Crystal  Space group  System  Theory  Atomic volume [A^3/atom]  expt.
BaIn4As2  C2/m  -  PBEsol  27  -
Ta2O5  C2/m  uniaxial strain ε = +1.6% along [001]  PBEsol  18  unstrained Ta2O5 (Pmmm): volume 12.73 Å³/atom (diffraction)
In3Al2As3Sb2  Imm2  -  r2SCAN  29  -
MgCd3Zn2Se6  Cm  under biaxial strain of -1.5% in the (001) plane  PET-OMat-S (machine-learned potential)  27  -
MoPtSe3Te  Cm  -  r²SCAN+D3(BJ)  22  -
TiNiSi3  Cmmm  -  r2SCAN  14  -
ilmenite-type MnGeO3  R-3  under biaxial strain of -1.5% in the (0001) plane  SevenNet-0 (machine-learned potential)  11  unstrained MnGeO3 (Pbca): volume 12.20 Å³/atom (diffraction)
InBr  Cmcm  -  LDA  29  volume 32.67 Å³/atom (diffraction)
LuCu2Al3  P6/mmm  -  PBEsol  16  -
SiGe4C3  I-42m  under biaxial strain of +3% in the (100) plane  PBEsol  15  -
ZnCdTe2  P-4m2  uniaxial strain ε = +3% along [110]  PBEsol  31  -
Pd2AuMg  P42/mmc  +1% uniaxial strain along [110]  r2SCAN  16  -
SrPdH6  R-3m  -  MACE-MPA-0+D3(BJ) (machine-learned potential)  10  -
CoCu2Al4  C2/m  under biaxial strain of +3% in the (001) plane  HISS  13  -
Sr2ZnPBi  Cmc21  pressurized to 4 GPa  PBEsol  26  -
Pt3Te2  R32  -  LDA  21  -
In2Sn7  P-31m  under biaxial strain of +0.5% in the (0001) plane  PBEsol  27  -
Sc2RuCu  Fm-3m  -  PET-OMat-S (machine-learned potential)  17  -
Sr2MgSn3  Cm  -  HSE06  31  -
RbBrCl2  R-3m  -1% biaxial strain in the (0001) plane  PBEsol  29  -
Zr5Al2C3  R-3m  -  PBEsol  16  -
HfZn3Ga3  R-3m  -1.5% biaxial strain in the (0001) plane  PET-MAD-S 1.6 (machine-learned potential)  17  -
inverse perovskite Ti3AlN  -  under biaxial strain of +3% in the (111) plane  SCAN+rVV10  14  -
F  I4/m  -  PET-MAD-S 1.6+D3(BJ) (machine-learned potential)  15  -